| formula | symmetry | theory | mean atomic volume [A^3/atom] | observed |
|---|---|---|---|---|
| cadmium zinc beryllium oxide (Cd₂₄ZnBe₇O₃₂) | Cm, #8 | HSE06 | 13.4 | - |
| intermetallic Au₂InAl | P2₁/m, #11 | r2SCAN | 19.0 | - |
| silicon (Si) | - | HSE06 | 20.1 | volume 20.02 Å³/atom (298 K, diffraction) |
| yttrium cobalt aluminum germanide (Y₂CoAl₄Ge₂) | I4/mmm, #139 | r2SCAN | 18.3 | - |
| zirconium tungsten nitride (Zr₃WN₆) | Ia-3, #206 | r2SCAN | 12.5 | - |
| Hf₂CN | R-3m, #166 | OFR2 | 12.0 | - |
| AuB₂₆N₂₇ | Cm, #8 | r2SCAN+rVV10 | 9.3 | - |
| G-phase Nb₆Co₁₆Ge₇ | - | r2SCAN | 12.7 | - |
| yttrium ruthenium silicide (YRu₂Si) | Cmcm, #63 | r2SCAN | 17.8 | - |
| LiAgGa2Te4 | I-4 | r2SCAN+rVV10 | 29.7 | - |
| thallium manganese oxide (Tl₃MnO₄) | P6₃, #173 | r2SCAN+U | 21.0 | - |
| gadolinium telluride (Gd₃Te₄) | C2/m, #12 | r2SCAN | 34.2 | - |
| niobium phosphide (NbP) | P-6m2, #187 | r2SCAN | 16.0 | - |
| intermetallic ScWOs | Imma, #74 | r2SCAN+rVV10 | 17.3 | - |
| RhZr7Ge8O32 | I-4 | r2SCAN | 10.4 | - |
| rubidium hafnium telluride (Rb₂Hf₃Te₆) | C2/m, #12 | PBEsol | 33.3 | - |
| Ti₅SiSb₂ | I4/mcm, #140 | r2SCAN+rVV10 | 17.1 | - |
| gallium vanadium oxide (Ga₃VO₇) | R3m, #160 | r2SCAN | 11.9 | - |
| Pd8Ge2Sb | C2/m | r2SCAN | 15.7 | - |
| thorium silicide (Th₅Si₄) | P4₁2₁2, #92 | r2SCAN | 25.9 | - |
| MgBe₁₅Se₈S₈ | Fmm2, #42 | r2SCANh | 16.2 | - |
| Zr6NiGa2 | P-62m | r2SCAN | 19.9 | - |
| intermetallic ZrPt₆Sn | P4/mmm, #123 | r2SCAN+rVV10 | 16.1 | - |
| intermetallic Mn₅Al₆ | Immm, #71 | r2SCAN | 14.2 | - |